Simulation summary

According to r2SCAN+D3(BJ), ordered Hf0.8Zr0.2Se2 [P-3m1] ((0001)-plane biaxial strain: -2.4%) has an average volume per atom of 24.2 Å^3/atom. At the PET-OMAD-S+D3(BJ) (machine-learned potential) level, zinc-blende AlP shows an average volume per atom of 20.0 Å^3/atom. Experiment gives In (I4/mmm) a volume of 26.14 Å³/atom (diffraction). At the PBEsol level, In [Im-3m] shows an average volume per atom of 25.8 Å^3/atom. At the vdW-DF level, PbAs2O6 [P-31m] shows an average volume per atom of 14.0 Å^3/atom.